V6IrRh3 [Amm2]; DFT-r2SCAN; volume: 14 Å³ per atom
MgCd2STe2 [Immm]; PET-OMat-S (machine-learned potential); volume: 26 Å³ per atom
TaTiW2Mo2 [I4/mmm]; DFT-PBEsol; volume: 16 Å³ per atom
KSmS2 [R-3m]; MACE-MPA-0 (machine-learned potential); volume: 28 Å³ per atom; vs observed: volume 26.78 Å³/atom (293 K, diffraction)